formula, space group, case, functional, remark, result, observed
MgZrN2, I41/amd, -, BEEF-vdW, -, enthalpy of formation -1.37 eV atom⁻¹, -
cubic MgTi2O4, -, -, BEEF-vdW, -, enthalpy of formation -2.89 eV atom⁻¹, -
NbAuMg, P63/mmc, -, PET-MAD-S 1.6 (machine-learned potential), -, volume 17.6 Å³ per atom, -
C10H8Br2Cl2N2Pd, "P-1, triclinic", at 1 GPa, HSE06+D3(BJ), -, volume 12.7 Å³ per atom, "C10H8Br2Cl2N2Pd (P-1) at ambient pressure: volume = 14.00 Å³/atom (150 K, diffraction)"
YMnTiSn2 intermetallic, "I-4m2, tetragonal", -, AM05, doubtful, magnetic moment per atom 0.29 μB per atom, -
hafnium palladium carbide Hf2PdC, "Cmcm, orthorhombic", -, BEEF-vdW, -, volume 15.7 Å³ per atom, -
bismuth selenide Bi2Se3, "P-3m1, trigonal", -, RPA@r2SCAN, -, enthalpy of formation -0.40 eV atom⁻¹, "Bi2Se3 (R-3m): formation enthalpy = -139 kJ/mol (at 298 K, by electromotive force measurements)"
titanium rhodium nickel boride Ti2Rh4Ni2B, "I4/mmm, tetragonal", -, MACE-MPA-0 (machine-learned potential), without LO-TO splitting, maximum zone-center phonon frequency (no LO-TO splitting) 650 cm-1, -
half-Heusler TiNiGe, F-43m, +2.4% uniaxial strain along [111], r2SCAN meta-GGA, -, effective mass of electrons 0.96 m0, -
vanadium indium fluoride VInF3, "Pm-3m, cubic", -, r2SCAN meta-GGA, -, largest atomic spin magnetic moment 2.671 Bohr magnetons; optical transition energy (median) 6.171 eV, -
WC-type RuB, -, at 3 GPa, DFT-LDA, -, volume 9.7 Å³ per atom, -
InAl5PAs5, "Pmm2, orthorhombic", -, r2SCAN meta-GGA, -, bulk modulus B0 75 GPa, -
ScRhSnAl4 intermetallic, "P4/mmm, tetragonal", on the lattice of ScRhGaAl4, HSE06 hybrid DFT, -, "near-Fermi-level density of states (DOS, window half-width ≈ 0.2 eV) 0.240 states/eV per atom; GH 66.39 GPa; E_Hill 171.1 GPa; C11 260.0 GPa; C12 64.54 GPa; C13 76.69 GPa", -
In2Al3PAs4, Imm2, +2% biaxial strain in the (001) plane, GW (G₀W₀@HSE06), -, calculated lowest direct band-gap energy E_dir 1.974 eV, -
Hf2Rh intermetallic, "I4/mmm, tetragonal", -, GGA-PBEsol, -, enthalpy of formation -0.61 eV atom⁻¹, Hf2Rh (Fd-3m): formation enthalpy = -201 kJ/mol (give or take 0.016)
Co6Cu2FeNi intermetallic, "Amm2, orthorhombic", -, PET-OMat-S (machine-learned potential), -, volume 11.1 Å³ per atom, -